SrMgF4 (P21): theory against experiment

Volume: calculated: r2SCAN meta-GGA 13.21 Å³/atom; r2SCAN+D3 13.04 Å³/atom; vdW-DF2 14.04 Å³/atom; r2SCAN+D4 13.12 Å³/atom; GGA-PBEsol 13.2 Å³/atom; BEEF-vdW 14.27 Å³/atom; r2SCAN+rVV10 13.01 Å³/atom; DFT-LDA 12.46 Å³/atom; vdW-DF-cx 13.39 Å³/atom; BLYP 14.19 Å³/atom; vdW-DF3-opt2 13.29 Å³/atom; revTPSS 13.46 Å³/atom; PBE0 13.41 Å³/atom; HSE06 hybrid DFT 13.44 Å³/atom | lab: 13.20 Å³/atom (150 K, diffraction); 13.31 Å³/atom (298 K, diffraction)